{"compound": "C4H6Te4", "space_group": "P21/c", "method": "r2SCAN+D3(BJ)", "atomic volume [Å³ per atom]": 15}
{"compound": "LaPtSbO6", "space_group": "P312", "method": "SevenNet-l3i5 (machine-learned potential)", "E_form [eV/atom]": -1.8}
{"compound": "triclinic Sb2S7", "space_group": "P-1", "method": "r2SCAN+D3(BJ)", "theoretical VBM–CBM gap [eV]": 1.3}
{"compound": "hexagonal Si2Ge", "space_group": "P63/mmc", "method": "DFT-r2SCAN", "DOS within ~0.2 eV of E_F [states/eV per atom]": 0.438}
{"compound": "triclinic C14H10Ga2Cl4O4", "space_group": "P-1", "method": "r2SCAN+D3(BJ)", "minimum optical phonon frequency ω_min at the Γ point (imaginary modes negative) [cm⁻¹]": 45.28}
{"compound": "Si2SSe3", "space_group": "C2/m", "system": "C2/m order with 50% unlike pairs", "method": "DFT (LDA)", "remark": "doubtful: it includes the strain energy of another functional's geometry", "E − E(Cm ordering) [meV atom⁻¹]": 0.346}
{"compound": "monoclinic IrNiCu5", "space_group": "Cm", "method": "DFT-r2SCAN", "atomic volume [Å³ per atom]": 12}
{"compound": "rhombohedral Lu3IrO6", "space_group": "R-3", "method": "MACE-MPA-0 (machine-learned potential)", "bulk modulus B_0 [GPa]": 155}
{"compound": "tetragonal barium copper sulfide fluoride (BaCuSF)", "space_group": "P4/nmm", "method": "DFT-PBEsol", "mass per unit volume [g/cm^3]": 5.734, "mean distance to the closest neighbouring atom [Å]": 2.491, "cell length a [Å]": 4.037, "unit-cell edge length c [Å]": 8.952, "⟨d⟩ from the S site to its 4 NNs [Å]": 2.397, "experimental value": "a = 4.123, c = 9.033 Å"}
{"compound": "hexagonal MoPt5", "space_group": "P-62m", "method": "DFT-r2SCAN", "DOS within ~0.2 eV of E_F [states/eV per atom]": 1.137}
{"compound": "In2Ga3As4Sb", "space_group": "I-4m2", "system": "+2% uniaxial strain along [100], other dimensions held", "method": "DFT-PBEsol", "theoretical VBM–CBM gap [eV]": 0.0}
{"compound": "DyRbSe2", "space_group": "R-3m", "method": "DFT-HSE06", "remark": "doubtful: the run may have ended in a false, metastable or unconverged electronic or spin state", "DOS within ~0.2 eV of E_F [states/eV per atom]": 0.717, "degree of spin polarisation around E_F [%]": -100}
{"compound": "CuAl2O4", "space_group": "Fd-3m", "method": "MACE-MPA-0 (machine-learned potential)", "atomic volume [Å³ per atom]": 10, "experimental value": "volume 9.33 Å³/atom (diffraction)"}
{"compound": "triclinic C5H5NSe3", "space_group": "P-1", "method": "PET-OMat-S+D3(BJ) (machine-learned potential)", "VRH shear modulus G [GPa]": 9.73, "Young's modulus (Voigt–Reuss–Hill average) [GPa]": 23.50, "VRH Poisson's ratio": 0.208}
{"compound": "trigonal Hf3ZrO2Te2", "space_group": "P3m1", "method": "DFT (LDA)", "theoretical VBM–CBM gap [eV]": 0.0}
{"compound": "rhombohedral CdMg3S3Te", "space_group": "R3m", "method": "DFT (LDA)", "theoretical VBM–CBM gap [eV]": 1.5}